PBEsol+DMFT predicts that HoTiGe (P4/nmm) (remark: 4f levels left out) has a computed E_gap of 0.00 eV. HSE06 gives BeCdSe2(010) surface (Pmc21) (slab thickness = 20.9 Å) a computed E_gap of 2.60 eV. r2SCAN gives layered LiRhO2 (R-3m) a computed E_gap of 1.85 eV. HSE06 gives MgCdSTe (R3m) a computed E_gap of 1.21 eV. N12-SX predicts that GaAl2PSb2(100) surface (Imm2) (slab thickness = 6.3 Å) has a computed E_gap of 0.68 eV. HSE06 predicts that La2Pt3PdSn2(11-20) surface (P3m1) (slab thickness = 9.2 Å) has a computed E_gap of 0.00 eV. MS0 gives Ir6Pt4NiPd (P-1) a computed E_gap of 0.00 eV. sX-LDA gives SrCa2O3 (P-3m1) a computed E_gap of 4.78 eV. PBEsol gives CoNiCuAl(110) surface (F-43m) (slab thickness = 4.0 Å) a computed E_gap of 0.00 eV. HSE06@PBE predicts that Cd2SeTe (Pmn21) has a computed E_gap of 1.10 eV. HSE06 gives Ba2Ag2CoO2Se2(100) surface (I4/mmm) (slab thickness = 4.0 Å) (remark: doubtful) a computed E_gap of 0.34 eV. When bulk Ba2Ag2CoO2Se2 (I4/mmm) is measured, the band gap is 1.49 eV (optical). HSE06 gives the (010) surface of BeHg4Te5 (Cm) (6.7 Å film) a computed E_gap of 1.60 eV. r2SCANh predicts that Bi4STeSe4 (Cm) has a computed E_gap of 1.00 eV. HSE06+D3(BJ) predicts that Ga2S2Se (C2/m) (remark: doubtful) has a computed E_gap of 0.24 eV. r2SCAN predicts that TaV2N(001) surface (C2/m) (slab thickness = 8.4 Å) (remark: doubtful) has a computed E_gap of 0.00 eV. r2SCAN predicts that KHgTlTe(110) surface (F-43m) (slab thickness = 8.5 Å) (remark: doubtful: the cells may differ in a second way, such as a distortion that only some of them made, so their differences needn't come from the stated change) has a computed E_gap of 1.22 eV.